Simulation summary

DFT-r2SCAN predicts that orthorhombic MnSi2Th [No. 63] has a largest atomic moment of 3.27 μB, a magnetisation of 0.00 T, a size of the spin polarisation at Fermi level of 0.0 % and a lead of parallel spins over the best other order of -13.6 meV per magnetic atom.

r²SCAN+U predicts that cubic BNaNiO3 [No. 198] has a largest atomic moment of 1.68 μB, a magnetisation of 0.00 T and a lead of parallel spins over the best other order of -46 meV per magnetic atom.

DFT-HSE06 gives trigonal Gd2O2Se [No. 164] a largest atomic moment of 6.88 μB, a magnetisation of 0.00 T and a lead of parallel spins over the best other order of -3 meV per magnetic atom.

r²SCAN+U predicts that FeAl2CrO6 [R3] has a largest atomic moment of 3.93 μB, a magnetisation of 0.25 T and a lead of parallel spins over the best other order of -87 meV per magnetic atom.

DFT-r2SCAN predicts that rhombohedral P3SU3 [No. 148] has a largest atomic moment of 2.08 μB, a magnetisation of 0.56 T, a size of the spin polarisation at Fermi level of 100 % and a lead of parallel spins over the best other order of 92 meV per magnetic atom.

r²SCAN+rVV10 predicts that monoclinic CuN2O6 [No. 14] has a largest atomic moment of 0.64 μB, a magnetisation of 0.00 T and a lead of parallel spins over the best other order of -28 meV per magnetic atom.

r²SCAN+U predicts that monoclinic CoF3Na [No. 11] has a largest atomic moment of 2.63 μB. Experiment gives CoF3Na (Pnma) an ordered moment of 3.4 μB (for Co, 4.2 K).

r²SCAN+U+rVV10 gives orthorhombic CrO2Sr [No. 63] a largest atomic moment of 2.82 μB, a magnetisation of 0.00 T and a lead of parallel spins over the best other order of -209 meV per magnetic atom.

DFT-PBE gives rhombohedral EuMo6S8 [No. 148] a largest atomic moment of 6.60 μB, a magnetisation of 0.27 T, a size of the spin polarisation at Fermi level of 33 % and a lead of parallel spins over the best other order of 1 meV per magnetic atom.

DFT-r2SCAN predicts that cubic FeSi2 [No. 225] has a largest atomic moment of 0.93 μB, a magnetisation of 0.00 T, a size of the spin polarisation at Fermi level of 0.0 % and a lead of parallel spins over the best other order of -14 meV per magnetic atom.

r²SCAN+U gives triclinic Ni3O12Sr5 [No. 2] (remark: the magnetic order is undecided) a largest atomic moment of 0.53 μB, a magnetisation of 0.00 T and a lead of parallel spins over the best other order of 0.0 meV per magnetic atom.

DFT-PBE predicts that V2Co3RhGa2 [P42/mcm] has a largest atomic moment of 1.05 μB, a magnetisation of 0.47 T, a size of the spin polarisation at Fermi level of 97 % and a lead of parallel spins over the best other order of 53 meV per magnetic atom.

DFT-r2SCAN predicts that rhombohedral C2KMoO6 [No. 148] has a largest atomic moment of 1.73 μB, a magnetisation of 0.00 T and a lead of parallel spins over the best other order of -2 meV per magnetic atom.

DFT-r2SCAN gives Cs2MnF6 [Fm-3m] a largest atomic moment of 2.44 μB, a magnetisation of 0.20 T and a lead of parallel spins over the best other order of 0.0 meV per magnetic atom.

DFT-r2SCAN predicts that Nb3Mn2FeB3 [Cmcm] has a largest atomic moment of 3.79 μB and a lead of parallel spins over the best other order of -194.3 meV per magnetic atom.

DFT-PBE predicts that Ba2CrO4 [P21/m] has a largest atomic moment of 1.39 μB, a magnetisation of 0.00 T and a lead of parallel spins over the best other order of -1 meV per magnetic atom.

r²SCAN+U predicts that orthorhombic CrLiO2 [No. 36] has a largest atomic moment of 2.41 μB, a magnetisation of 0.00 T and a lead of parallel spins over the best other order of -48 meV per magnetic atom. In the lab, CrLiO2 (R-3m) shows an ordered moment of 2.68 μB (for Cr, neutron diffraction).

r²SCAN+U gives triclinic CrF6Mn [No. 2] a largest atomic moment of 3.35 μB, a magnetisation of 0.00 T and a lead of parallel spins over the best other order of -4.2 meV per magnetic atom.

r²SCAN+U predicts that monoclinic K2Mn3O17V8 [No. 5] (remark: the magnetic order is undecided) has a largest atomic moment of 4.01 μB, a magnetisation of 0.41 T and a lead of parallel spins over the best other order of -2 meV per magnetic atom.

r²SCAN+rVV10 gives monoclinic Cu2MgO4 [No. 12] a largest atomic moment of 1.00 μB, a magnetisation of 0.00 T and a lead of parallel spins over the best other order of -10.4 meV per magnetic atom.

DFT-r2SCAN predicts that TlCr3V2S8 [Cm] has a largest atomic moment of 2.71 μB, a magnetisation of 0.00 T and a lead of parallel spins over the best other order of -16 meV per magnetic atom.

DFT-r2SCAN predicts that CuHAsO4 [Pc] has a largest atomic moment of 0.70 μB, a magnetisation of 0.00 T and a lead of parallel spins over the best other order of -4 meV per magnetic atom.

DFT-r2SCAN gives orthorhombic Eu3Ga8 [No. 71] a largest atomic moment of 6.83 μB, a magnetisation of 1.02 T, a size of the spin polarisation at Fermi level of 50 % and a lead of parallel spins over the best other order of 4 meV per magnetic atom.

DFT-r2SCAN predicts that orthorhombic CuMn3NaSe4 [No. 67] has a largest atomic moment of 4.06 μB, a magnetisation of 0.00 T and a lead of parallel spins over the best other order of -364.8 meV per magnetic atom.

r²SCAN+U+rVV10 predicts that V(OH)2 [P-3m1] has a largest atomic moment of 2.26 μB, a magnetisation of 0.00 T and a lead of parallel spins over the best other order of -55 meV per magnetic atom.

DFT-PBE predicts that monoclinic F8MgMn2Ni [No. 3] has a largest atomic moment of 4.15 μB, a magnetisation of 0.63 T and a lead of parallel spins over the best other order of -60 meV per magnetic atom.

r²SCAN+rVV10 gives tetragonal As2SrTc2 [No. 139] (remark: the magnetic order is undecided) a largest atomic moment of 0.79 μB, a magnetisation of 0.20 T, a size of the spin polarisation at Fermi level of 7 % and a lead of parallel spins over the best other order of 1.2 meV per magnetic atom.

r²SCAN+U+rVV10 predicts that monoclinic CFeO3 [No. 15] has a largest atomic moment of 3.49 μB, a magnetisation of 0.00 T and a lead of parallel spins over the best other order of -7 meV per magnetic atom. Measurements on CFeO3 (calcite type, R-3c) find an ordered moment of 5 μB (for Fe, neutron diffraction).

DFT-r2SCAN predicts that double perovskite Ba2GdNbO6 [No. 87] (remark: the magnetic order is undecided) has a largest atomic moment of 6.84 μB, a magnetisation of 0.53 T and a lead of parallel spins over the best other order of 0.0 meV per magnetic atom.

DFT-r2SCAN gives monoclinic Fe2NaO4Rb [No. 7] a largest atomic moment of 3.50 μB, a magnetisation of 0.00 T and a lead of parallel spins over the best other order of -436 meV per magnetic atom.

r²SCAN+U gives tetragonal FeLiO4 [No. 86] a largest atomic moment of 3.63 μB, a magnetisation of 0.00 T and a lead of parallel spins over the best other order of -94 meV per magnetic atom.

DFT-r2SCAN gives Gd5Ru2O12 [C2/m] a largest atomic moment of 6.86 μB.